Simulation summary

With a Pourbaix diagram (r²SCAN, with tabulated energies of ions and oxides), we obtain for wurtsalt ZnZrN₂ (pH: 7) an energy above the Pourbaix hull at pH = 7 and E = 1.23 V of 3.01 eV atom⁻¹, a dissolved plus gaseous atom fraction on an O- and H-free basis (pH = 7, E = 1.23 V) of 75 % and a Pilling–Bedworth ratio for the O-containing solids formed at pH 7 and 1.23 V of 0.7. With DFT (PBEsol), we obtain for the (10-11) surface of Ti5Al2C3 (R-3m) a surface formation energy of 2.4 J/m^2. Calculations on a hydrogen interstitial (Hᵢ) in LaMg₉Pd₃ (C2/m, #12) with r2SCAN meta-GGA yield a net cell magnetic moment change ΔM for one added H atom of 0.00 μ_B. With r2SCAN meta-GGA, we obtain for ZnBeSi₂N₄ (I4̄, #82) a theoretical density of 4.17 g/cc, a formation energy with respect to competing phases of 51 meV/atom and an E_coh per atom of 5.34 eV atom⁻¹. With r²SCAN+U+rVV10, we obtain for a CuMgP₂O₇(011) slab (P1̄, #2) a surface formation energy of 0.8 J/m^2. Calculations on the (112) surface of Sc5Ge4 (Cmce) with r2SCAN meta-GGA yield a surface formation energy of 1.4 J/m^2. With r²SCAN+rVV10, we obtain for Ca(SH)Br (P6₃mc, #186) a theoretical density of 2.61 g/cc, a formation energy with respect to competing phases of 29 meV/atom and an E_coh per atom of 3.79 eV atom⁻¹. Calculations on a neutral Ag vacancy in Cs3AgSe2 (R-3c) (Ag-rich) with r²SCAN+rVV10 yield a defect formation energy of 1.3 eV. Calculations on NaGeSbO₅ (C2/c, #15) with r2SCAN meta-GGA yield an electronic contribution to the dielectric constant from r2SCAN of 3.32. With r²SCAN+U, we obtain for CoMn₂O₃ (P3̄m1, #164) a heat of formation of -1.7 eV atom⁻¹. Calculations on Rh2Bi3 (P63/mmc) with r2SCAN meta-GGA yield a heat of formation of -0.1 eV atom⁻¹. With HSE06 with spin-orbit coupling where it matters, averaged at 300 K, over all directions, we obtain for YZnAsO (P4/nmm, #129) an average hole effective mass (HSE06) of 0.44 mₑ. With the study of a defect in HSE06 (with r²SCAN's lattice and size correction), we obtain for a tungsten atom occupying a bismuth lattice site (W_Bi) in bismuth oxysulphide (Pnnm, #58) a HSE06 trap depth of the deepest defect level, relative to the nearest band edge of 0.59 eV. With HSE06 hybrid DFT, we obtain for 4H-strontium manganese trioxide (P6₃/mmc, #194) a theoretical direct band gap of 3.54 eV. Measurements on SrMnO3 (4H hexagonal perovskite, P63/mmc) find a band gap of 2.5 eV (film, UV-Vis transmission). Calculations on the (110) surface of CuAu6Zn2 (P42/mnm) with r2SCAN meta-GGA yield an E_vac − E_F of 4.8 eV. Calculations on a Ca₂Cu₃(010) slab (Cmce, #64) with r2SCAN meta-GGA yield a *H₂O adsorption energy ΔE from r2SCAN of -0.85 eV, a *NH₃ adsorption energy ΔE from r2SCAN of -0.79 eV and a H₂O adsorption energy minus NH₃ adsorption energy with the r2SCAN meta-GGA functional of -0.061 eV.